Calculated properties

BaUP₂S₈ [#135] was studied in r2SCAN+rVV10, where its computed Eg (direct) equals 0.82 eV and its computed electronic band gap Eg with SOC included equals 0.65 eV.

Rh₃Sb₂As₂ [#14] was studied in r2SCAN, where its average imaginary part of the interband relative permittivity (800–2500 nm) equals 31.

C₁₅H₁₅Hf [#176] was studied in r2SCAN+rVV10, where its electron density-of-states effective mass equals 3.4 m_e, its electron effective density of states (Nc) at room temperature equals 1.6e+20 cm⁻³, its CB1–CB2 separation within the CBM spin channel equals 0.00 eV, its spin splitting between the conduction band edges equals 1.16 eV, its hole eff. mass equals 27 m_e and its m*_DOS,h equals 15 m_e.

Within HSE06, Ga₃Te₃I [#62] is found to have a computed Eg (direct) of 2.14 eV, a computed electronic band gap Eg with SOC included of 1.87 eV and a computed min. direct gap (incl. SOC) of 1.91 eV.

Within r2SCAN+rVV10, AgGaTe₂ [#14] is found to have a ratio of bulk modulus to shear modulus of 2.70, a longitudinal elastic wave velocity (vl) of 3.26 km/s, a shear sound velocity of 1.63 km/s, an average speed of sound of 1.82 km/s, a ΘD of 176 K and a κ_min of 0.38 W/(m·K). Experiment gives AgGaTe2 (I-42d) a longitudinal speed of sound of 2.99 km/s. Experiment gives AgGaTe2 (chalcopyrite, I-42d) a Debye temperature of 212 K.

Pd₂Pt₃Au [#12] was studied in r2SCAN, where its reflectance at a wavelength of 450 nm equals 67 %, its reflectance at a wavelength of 550 nm equals 72 %, its reflectance at a wavelength of 633 nm equals 75 % and its reflectance at a wavelength of 650 nm equals 76 %.

Within r2SCAN+U, ZnCrP₂O₇ [#2] is found to have an abs(CQ) for Cr of 8.33 MHz and a highest ν_NQR(Cr) of 4.55 MHz.

AuSnAs [#5] was studied in r2SCAN+rVV10, where its computed electronic band gap Eg with SOC included equals 0.00 eV.

Sr₂Au₂Pb [#65] was studied in r2SCAN, where its optical absorption per unit volume of a small spherical particle in water between 400 and 700 nm equals 24 μm²/μm³ and its optical absorption per unit volume of a small spherical particle in water between 700 and 1350 nm equals 9.0 μm²/μm³.

HfTaCN [#160] was studied in r2SCAN, where its computed electronic band gap Eg with SOC included equals 0.00 eV.

Within r2SCAN+U+rVV10, KMnCl₄ [#15] is found to have a mean combined spin moment of each Mn atom and the polarization it induces of 4 μB.

Rb₂TlCeSe₄ [#10] was studied in r2SCAN+rVV10, where its DOS(EF) (with SOC) equals 0.81 per eV per atom.

MnHf8Te6 [Pmmn] was studied in r2SCAN+rVV10, where its Mn-projected spin moment magnitude from a calculation with spin-orbit coupling equals 2.81 μB.

Within r2SCAN, double perovskite Sr₂HoRuO₆ is found to have a mean Bader atomic volume of strontium of 16.4 Å3, a mean Bader atomic volume of holmium of 12.4 Å3, a mean Bader atomic volume of ruthenium of 9.7 Å3 and a mean Bader atomic volume of oxygen of 13.5 Å3.

Within r2SCAN shifted to the HSE06 gap + SOC, Hg₃CdF₈ [#221] is found to have a long-wavelength index of refraction of 1.73, an optical permittivity ε_opt of 2.99, a refractive index at 589 nm of 1.76, an Abbe coefficient of 32, a photon energy at which the direct absorption coefficient reaches 1 μm⁻¹ of 3.90 eV and a computed absorption onset energy minus bandgap of 0.97 eV.

Within HSE06, AuGe(PO₄)₂ [#12] is found to have a magnitude of the largest Au magnetic moment within atomic spheres of 0.48 μB.

tetragonal Na₂CoP₂O₇ was studied in r2SCAN+U, where its minimum P–O interatomic distance equals 1.50 Å, its minimum Co–O interatomic distance equals 1.95 Å and its minimum Na–O interatomic distance equals 2.38 Å.

LaInAl [#62] was studied in r2SCAN, where its indium 5p occupation number per atom equals 2.1, its In 5p-band center vs. EF (occupied states) equals -2.46 eV, its aluminum 3p occupation number per atom equals 2.0 and its Al 3p-band center vs. EF (occupied states) equals -2.41 eV.

V₂Ni₃B₂ [#65] was studied in r2SCAN, where its mean Bader atomic volume of vanadium equals 8.4 Å3, its mean Bader atomic volume of nickel equals 11.5 Å3 and its mean Bader atomic volume of boron equals 8.1 Å3.

Sc₂NiSi₂ [#12] was studied in r2SCAN, where its ρ × λ (worst axis) equals 27.2 ×10⁻¹⁶ Ω m² and its transport spin polarization equals 18 %.

Within r2SCAN, CuBSe₂ [#12] is found to have an unscreened Drude ħω_p of 2.71 eV, an unscreened plasma energy (minimum over polarisation directions) of 1.36 eV, a localized surface plasmon resonance quality factor −ε1/ε2 at 633 nm of 0.11, a solar absorptance αs (opaque) of 60 %, a daylight transmittance of a 10 nm film of 71 % and an average imaginary part of the interband relative permittivity (800–2500 nm) of 10.

InGeSe₃ [#162] was studied in r2SCAN+rVV10, where its principal EFG component Vzz at the In site equals -1.75 ×10²¹ V/m², its η of the EFG at In equals 0.00, its abs(CQ) for In equals 32.7 MHz, its highest ν_NQR(In) equals 5.46 MHz, its principal EFG component Vzz at the Ge site equals -6.87 ×10²¹ V/m² and its η of the EFG at Ge equals 0.00.

Within r2SCAN, hexagonal FeGe [#191] is found to have a logarithmic volume derivative of the magnetic moment of 1.40 and a bulk modulus (K) of 115 GPa. In the lab, it shows a bulk modulus of 135 GPa (hexagonal kagome parent cell, single crystal, high-pressure single-crystal XRD).

Within r2SCAN, LaMgCu10 [Pmmm] is found to have a plasma frequency of 4.61 eV, a root mean square (RMS) electron velocity on the Fermi surface of 5.53 ×10⁵ m/s, a ρλ of 13.7 ×10⁻¹⁶ Ω m², a smallest principal plasma frequency of 3.93 eV, a maximum Drude plasma frequency of 5.68 eV and a figure of merit ρλ along the optimal transport axis of 9.79 ×10⁻¹⁶ Ω m².

Within r2SCAN, Sr₂Ir₄SnAs₃ [#115] is found to have a reflectance at a wavelength of 450 nm of 42 %, a reflectance at a wavelength of 550 nm of 45 %, a reflectance at a wavelength of 633 nm of 53 % and a reflectance at a wavelength of 650 nm of 55 %.

Ca4Au5In [P4/mmm] was studied in r2SCAN, where its optical absorption per unit volume of a small spherical particle in water between 400 and 700 nm equals 31 μm²/μm³ and its optical absorption per unit volume of a small spherical particle in water between 700 and 1350 nm equals 4.3 μm²/μm³.

Within r2SCAN+U, Na₂Li₂CoTeO₆ [#5] is found to have a me* (⊥ bc) of 0.53 m_e, an electron effective mass along the b axis of 0.54 m_e and a conduction-band effective mass along c of 0.65 m_e.

In6SnBi4 [P-6m2] was studied in r2SCAN+rVV10, where its orbital-resolved DOS at EF for In 5s (eV⁻¹ per In atom) equals 0.11, its orbital-resolved DOS at EF for In 5p (eV⁻¹ per In atom) equals 0.24, its orbital-resolved DOS at EF for Sn 5s (eV⁻¹ per Sn atom) equals 0.057, its orbital-resolved DOS at EF for Sn 5p (eV⁻¹ per Sn atom) equals 0.56, its orbital-resolved DOS at EF for Bi 6s (eV⁻¹ per Bi atom) equals 0.037 and its orbital-resolved DOS at EF for Bi 6p (eV⁻¹ per Bi atom) equals 0.46.

Ni₂Cu₂AuZn₂ [#12] was studied in r2SCAN, where its zinc 3d occupation number per atom equals 10 and its Zn 3d-band center vs. EF (occupied states) equals -7.62 eV.

Within r2SCAN, EuCuIn₄ [#63] is found to have a largest sphere-integrated spin magnetisation of 6.86 μB.

PaVCo₂H₆ [#166] was studied in r2SCAN, where its principal EFG component Vzz at the V site equals 3.50 ×10²¹ V/m², its η of the EFG at V equals 0.00, its abs(CQ) for V equals 4.40 MHz, its highest ν_NQR(V) equals 0.943 MHz, its principal EFG component Vzz at the Co site equals 0.65 ×10²¹ V/m² and its η of the EFG at Co equals 0.00.

Within r2SCAN, AlV₂Se₄ [#227] is found to have a Fermi-level density of states of 0.75 per eV per atom.